DFT results

Formula  Space group  Case  Method  Remark  Result  experimental value
AlCo2Ti  P4/mmm  -3% uniaxial strain parallel to [001]  DFT-PBEsol  -  density of states within about 0.2 eV of the Fermi level 0.679 states/eV per atom; mean Fermi velocity 2.778 10⁵ m/s; spin polarisation near the Fermi level 2.14 %; largest spin moment on one atom 0.363 μB; energy relative to the unstrained cell 6.605 meV/atom; uniaxial stress, positive in tension -6.286 GPa  unstrained AlCo2Ti (Fm-3m): ordered moment 0.35 μB (for Co)
Zr2Ir  I4/mcm  +1% biaxial strain in the (001) plane  DFT-r2SCAN  -  calculated band gap 0.00 eV  unstrained Zr2Ir (I4/mcm): band gap 0 eV (a metal, no gap)
cubic zinc sulfide  -  -  MACE-MPA-0 (machine-learned potential)  -  shear modulus (Hill average) 31.00 GPa; Young's modulus (Hill average) 81.17 GPa; elastic constant C11 93.15 GPa; elastic constant C12 59.76 GPa; elastic constant C44 46.87 GPa  shear modulus 33 GPa (cubic, polycrystal, 293 K), Young's modulus 74.5 GPa (Cleartran), C11 104.6 GPa (single crystal, 300 K), C12 62.7 GPa (zinc blende), C44 44.3 GPa (zincblende)
CaHgOS  P6_3mc  -0.8% (0001) biaxial strain  DFT-r2SCAN  -  strain normal to the (0001) plane 0.751 %  -
Al2CoRh  P4/mmm  ε = +1.5% along [100], all other strain components zero  DFT-PBE  -  mean distance to the nearest neighbour 2.542 Å; shortest distance from Al to its first shell of neighbours 2.542 Å; longest distance from Al to its first shell of neighbours 2.568 Å  -
InBi3Te3  R3m  +1% biaxial strain in the (0001) plane  optB88-vdW  doubtful: the average over energy may be far from the value at the Fermi level itself, and can even change the other way  density of states within about 0.2 eV of the Fermi level 0.389 states/eV per atom  -
S5SeSn3  P3m1  P = 1.5 GPa  PET-MAD-S 1.6+D3(BJ) (machine-learned potential)  -  volume 22.4 Å³ per atom  -
KNbO3  Pm-3m  -  DFT-PBE  without LO-TO splitting  top optical phonon 468 cm⁻¹  highest zone-centre phonon 815 cm⁻¹ (cubic, 1180 K, LO3 mode, IR reflectance)
Sn4SSe5Te2  P3m1  +3% biaxial strain in the (0001) plane  PBE+D3  doubtful  energy relative to the unstrained cell 11.14 meV/atom  -
GdTaO4  P2/c  +1.5% biaxial strain in the (100) plane  DFT-PBEsol  -  longest distance from O to its first shell of neighbours 1.996 Å; strain normal to the (100) plane -1.113 %  -
θ-TaN  P-6m2  +1% biaxial strain in the (0001) plane  DFT-PBEsol  -  lattice constant a 2.953 Å; lattice constant c 2.860 Å; density 14.98 g/cm³; mean distance to the nearest neighbour 2.225 Å; shortest distance from N to its first shell of neighbours 2.225 Å; longest distance from N to its first shell of neighbours 2.225 Å  unstrained TaN (hexagonal): density 14.34 g/cm³ (X-ray); unstrained TaN (δ, WC type, P-6m2): a = 2.925, c = 2.876 Å (N-deficient, TaN0.80-TaN0.90)
GeO2Pb  P4/nmm  -  rev-vdW-DF2  -  volume 17.6 Å³ per atom  -
NiPS4  C2/m  -  DFT (LDA)  -  net moment 0.00 μB per atom  -
Mg2ScNbO6  P4/mmm  -  DFT-PBEsol  -  volume 12.4 Å³ per atom  -
CSi2  Imma  -  GFN1-xTB (tight binding)  doubtful: it relaxed to a cell whose proportions differ from the given one's by over 8%  bulk modulus 130 GPa  -
hexagonal silver oxide  -  -2% uniaxial strain parallel to [11-20]  PBE+D4  -  volume 14.0 Å³ per atom  unstrained Ag2O (Pn-3m): volume 17.98 Å³/atom (diffraction)
trigonal Te  P3121  -  PBE+D4  -  elastic constant C44 49.04 GPa; Poisson's ratio (Hill average) 0.237; longitudinal speed of sound in a polycrystal 3.309 km/s; transverse speed of sound in a polycrystal 1.943 km/s; elastic Debye temperature 200.7 K  C44 31.8 GPa (single crystal), Poisson's ratio 0.33 (hexagonal), longitudinal speed of sound 2610 m/s (hexagonal, 293 K), transverse speed of sound 1.41 km/s (polycrystal, 98% dense, ultrasonic pulse-echo), Debye temperature 153 K (low-temperature value)
rhombohedral BaTiO3  R3m  +1.6% biaxial strain in the (0001) plane, other dimensions held  rigid-ion Morse (force field)  doubtful  energy relative to the unstrained cell 8.039 meV/atom; mean in-plane stress, positive in tension 6.053 GPa  -
InGaAlP3  Cm  +1% uniaxial strain along [010], other dimensions held  DFT-PBEsol  -  mean distance to the nearest neighbour 2.390 Å; shortest distance from In to its first shell of neighbours 2.526 Å; longest distance from In to its first shell of neighbours 2.550 Å  -
O4TiV  Cm  -  PBEsol+U  -  largest spin moment on one atom 1.041 μB  -
GeLi8O6  R-3  -  DFT-PBEsol  -  density 3.089 g/cm³; mean distance to the nearest neighbour 1.916 Å; lattice constant a 5.331 Å; lattice constant c 14.69 Å; mean distance from the Ge site to its 6 nearest neighbours 1.957 Å  -
AlB3N2P2  Cm  -  PBE+D3(BJ)  -  volume 11.9 Å³ per atom  -
MgCl2 (magnesium chloride)  -  2D sheet  DFT-HSE06  -  calculated smallest direct gap 7.513 eV  -
BeO  F-43m  -  DFT-r2SCAN  -  volume 6.9 Å³ per atom  BeO (P63mc): volume 6.90 Å³/atom (diffraction)
ordered GaSe0.75S0.25  P3m1  -  PET-OMat-S+D3(BJ) (machine-learned potential)  -  lowest optical phonon at the zone centre (negative if imaginary) 18.88 cm⁻¹  -
Mn2Ni4HgSi  R-3m  -  DFT-PBEsol  -  volume 12.2 Å³ per atom  -
GaP  -  sheet  DFT-PBE  -  mean distance to the nearest neighbour 2.262 Å; height between the outermost atoms 0.000 Å; lattice constant a 3.918 Å; mean distance from the P site to its 3 nearest neighbours 2.262 Å  -
LaCuOSe (lanthanum copper oxyselenide)  P4/nmm  -1% uniaxial strain parallel to [100]  DFT-PBEsol  -  lattice constant c 8.690 Å; density 7.109 g/cm³; mean distance to the nearest neighbour 2.411 Å; shortest distance from Cu to its first shell of neighbours 2.476 Å; longest distance from Cu to its first shell of neighbours 2.487 Å; mean transverse strain 0.321 %  unstrained LaCuOSe (P4/nmm): a = 4.067, c = 8.797 Å (powder, X-ray diffraction)
InB7P8  P-6m2  -  PBE+D3(BJ)  -  volume 16.7 Å³ per atom  -
Ge3C  P-4m2  -  DFT-r2SCAN  doubtful: it includes the strain energy of another functional's geometry  energy of formation 0.48 eV per atom  -
MnPd2Pt2Ru3  Pmmm  -  DFT-PBEsol  not the ground state  net moment 0.15 μB per atom  -
naquite (iron monosilicide)  -  P = 16 GPa  r2SCAN0  doubtful: the step to a band edge, which was taken from another method's bands, may not hold here  calculated smallest direct gap 2.388 eV  FeSi (cubic FeSi (B20), P213) at ambient pressure: smallest direct gap 0.07 eV (single crystal, 7 K, spectroscopic ellipsometry)